DFT results

Formula; Space group; Functional; Remark; Result; experiment
zinc-blende ZnSe; F-43m, no. 216; PET-OMat-S (machine-learned potential); -; cell volume per atom 23.6 Å3/atom; volume 22.55 Å³/atom (diffraction)
SnInAg10; C2/m, no. 12; DFT-PBEsol; -; cell volume per atom 17.5 Å3/atom; -
tetragonal Fe2B; I4/mcm, no. 140; v2-sregTM; -; net spin moment 1.39 μB per atom; saturation moment per atom 1.27 μB (0 K, absolute saturation)
Sc2SnSe; R-3m; r2SCAN-L; doubtful: it relaxed to a cell whose proportions differ from the given one's by over 8%; theoretical energy band gap 0.00 eV; -